In experiments on Sb2Te3 (R-3m), the volume is 31.24 Å³/atom (diffraction). Within LDA, rhombohedral Sb2Te3 (R-3m) is found to have a V/N of 31.4 A^3/atom.
Within r²SCAN, YLuPSbO8 (I-4m2, No. 119) (remark: doubtful: two programs disagree under PBEsol) is found to have a double refraction (ne − no) of 0.109.
TaNbCrRu (P4mm) was studied in LDA, where its density of states N(E) averaged over approximately EF ± 0.2 eV equals 0.454 states/eV per atom and its average band velocity magnitude at EF equals 3.566 10⁵ m/s.
KNaO (P4/nmm) was studied in MACE-MPA-0 (machine-learned potential), where its V/N equals 17.2 A^3/atom.